Simulation summary

Ba2Sc2O5 [P4/mmm] by B3LYP => computed direct band gap 3.358 eV
tetragonal germanium oxide, uniaxial strain ε = +2% along [001] by GW (G0W0 from HSE06) => computed band gap 4.49 eV; vs experiment: unstrained GeO2 (rutile, P42/mnm): band gap 4.68 eV (10 K, optical absorption)
Al3GeSr2 [R-3m, no. 166] by GGA-PBEsol => bulk modulus K 53 GPa
Gd3InO [P-4m2] by r2SCAN meta-GGA => mean atomic volume 22.6 Å3/atom
copper germanium selenide [P31m, no. 157] by GGA-PBEsol => electronic density of states near the Fermi level (within about 0.4 eV) 0.458 states/eV per atom, elastic stiffness constant C11 80.55 GPa, elastic stiffness constant C12 74.78 GPa, elastic stiffness constant C13 45.30 GPa, elastic stiffness constant C33 120.5 GPa, elastic stiffness constant C44 12.28 GPa
CN [Pnnm, no. 58], -4.5% (010) biaxial strain by r2SCAN meta-GGA => mean atomic volume 5.8 Å3/atom
Ba2H2Se [I4/mmm, no. 139] by BEEF-vdW => elastic stiffness constant C33 57.94 GPa, elastic stiffness constant C44 10.40 GPa, VRH Poisson's ratio 0.289, longitudinal sound velocity vl (polycrystalline) 3.337 km/s, polycrystalline transverse sound velocity 1.817 km/s, θD from the mean sound velocity 206.3 K
NbNi2Ti3 [P4/mmm, no. 123] by DFT-LDA (remark: doubtful: it includes the strain energy of another functional's geometry) => formation energy per atom -0.23 eV/atom
CSi7 [Pmm2, no. 25], uniaxial strain ε = -2.4% along [010] by SCAN => mean atomic volume 16.9 Å3/atom
BaCa2O6Se [R-3, no. 148], +1% (0001) biaxial strain by r2SCAN+D4 => average ε∞ 3.556, long-wavelength index of refraction (isotropic average) 1.886, optical anisotropy Δn (ne − no) -0.015
BiIn2PdSn [P3m1, no. 156] by PET-OMat-S (machine-learned potential) (remark: without LO-TO splitting) => maximum zone-center phonon frequency (no LO-TO splitting) 143 cm^-1
Ba2ZnWO6 [Fm-3m], +3.6% biaxial strain in the (110) plane by BLYP => energy relative to the unstrained structure 23.39 meV/atom, avg. in-plane stress (+ = tension) 6.735 GPa